Computed values

In<sub>2</sub>GeSiO<sub>7</sub> in Cm, (100) in-plane biaxial strain of -0.8% | SevenNet-0 (machine-learned potential) | volume 12.8 Å³/atom
RuNi6Al in P4/mmm | PBE | volume 11.6 Å³/atom
Al<sub>2</sub>O<sub>3</sub> in R3m | PBE+D3 (remark: doubtful) | volume 9.2 Å³/atom [lab value: Al2O3 (R-3c): volume 8.47 Å³/atom (300 K, diffraction)]
CuSbPCl in P3m1, (0001) in-plane biaxial strain of -0.75% | PET-MAD-S 1.6+D3(BJ) (machine-learned potential) | volume 20.6 Å³/atom
Cu in Fm-3m | vdW-DF-cx | volume 11.5 Å³/atom [lab value: volume 11.81 Å³/atom (diffraction)]
CuFeHf2O6 in R3 | MACE-MPA-0 (machine-learned potential) | volume 11.9 Å³/atom
wurtzite CdSe in P63mc | PBE+D3(BJ) | volume 28.8 Å³/atom [lab value: volume 28.05 Å³/atom (diffraction)]
Si<sub>2</sub>CGe in P3m1, (10-10) in-plane biaxial strain of +1% | PBE | volume 15.7 Å³/atom